anti-La2O3-type Mg₃Sb₂, uniaxial ε_[112̄0] = -1.5%, ε_⊥ = 0 by PET-MAD-S 1.6+D3(BJ) (machine-learned potential) -> lowest optical phonon at the zone centre (negative if imaginary) 81.88 cm⁻¹
LaZn (space group Pm3̄m) by DFT (PBEsol) -> elastic constant C44 39.36 GPa, Drude plasma energy (mean over directions) 5.065 eV, resistivity times mean free path, ρλ (mean over directions) 10.73 10⁻¹⁶ Ω m², Poisson's ratio (Hill average) 0.280, longitudinal speed of sound in a polycrystal 3.621 km/s, transverse speed of sound in a polycrystal 2.003 km/s
LiAsO3 (space group R-3c) by DFT (PBEsol) -> volume 11.0 Å³/atom [experiment: LiAsO3 (R-3): volume = 9.48 Å³/atom (diffraction)]
NaN3 (space group R-3m) by DFT (LDA) -> electron effective mass 1.41 m_e
zinc-blende mercury selenide (space group F4̄3m) by DFT (LDA) -> volume 27.9 Å³/atom [experiment: volume = 28.15 Å³/atom (diffraction)]
B2 MgLa (space group Pm-3m), +2% uniaxial strain along [001], other dimensions held by DFT (LDA) -> calculated band gap 0.00 eV [experiment: unstrained MgLa (Pm-3m): band gap = 0 eV (a metal, no gap)]
C₂NTi₂V (space group I4mm) by DFT (r2SCAN) -> elastic constant C33 549.5 GPa, elastic constant C44 201.8 GPa, Drude plasma energy (mean over directions) 5.048 eV, Drude plasma energy (in the basal plane) 5.526 eV, Drude plasma energy (along c) 3.922 eV, resistivity times mean free path, ρλ (mean over directions) 9.482 10⁻¹⁶ Ω m²
zinc telluride (ZnTe) (space group F4̄3m), at p = 1 GPa by PBEsol on HSE06 bands + SOC -> electron mobility at 300 K (mean over directions) 1484 cm²/(V s), hole mobility at 300 K (mean over directions) 185.6 cm²/(V s) [experiment: ZnTe (zinc blende, F-43m) at ambient pressure: hole mobility = 100 cm²/(V s) (approximate); ZnTe (zincblende, F-43m) at ambient pressure: electron mobility = 340 cm²/(V s) (300 K, intrinsic)]
rock-salt sodium bromide, biaxially strained by +3% in the (111) plane by HSE06@PBE -> calculated band gap 5.05 eV [experiment: unstrained NaBr (NaCl structure, Fm-3m): band gap = 7.5 eV (approximate value)]
vacancy-ordered double perovskite Cs2SnCl6 (space group Fm-3m) by AM05 -> electron effective mass 0.67 m_e
CdMgSe₂ (space group R3̄m) by DFT (PBE) -> calculated smallest direct gap 0.852 eV
InN₂Sc (space group R3m), at p = 10 GPa by DFT (LDA) -> electron effective mass 0.22 m_e
hexagonal close-packed ruthenium by PET-OMAD-S (machine-learned potential) -> shear modulus (Hill average) 191.7 GPa, Young's modulus (Hill average) 480.9 GPa, elastic constant C11 583.2 GPa, elastic constant C12 177.1 GPa, elastic constant C13 194.7 GPa, elastic constant C33 635.9 GPa [experiment: shear modulus = 170 GPa (hcp, 298 K, annealed), Young's modulus = 432 GPa (hcp), C11 = 576.3 GPa (hexagonal, single crystal, 293 K, ultrasonic), C12 = 188 GPa (hcp, 300 K), C13 = 168 GPa (hexagonal, single crystal, 298 K), C33 = 624.2 GPa (hcp, single crystal, 298 K, adiabatic)]
bcc chromium by PET-OMAD-S (machine-learned potential) -> longitudinal speed of sound in a polycrystal 6.903 km/s, transverse speed of sound in a polycrystal 3.456 km/s, elastic Debye temperature 517.4 K [experiment: longitudinal speed of sound = 6850 m/s (A2 (bcc), 323 K), transverse speed of sound = 4.03 km/s (polycrystal, 293 K), Debye temperature = 630 K (bcc)]
2H-copper indium oxide by PET-OMAD-S (machine-learned potential) -> volume 13.7 Å³/atom [experiment: CuInO2 (R-3m): volume = 13.60 Å³/atom (diffraction)]
Co₆TiW (space group P6̄m2) by PET-OMat-S (machine-learned potential) -> volume 11.5 Å³/atom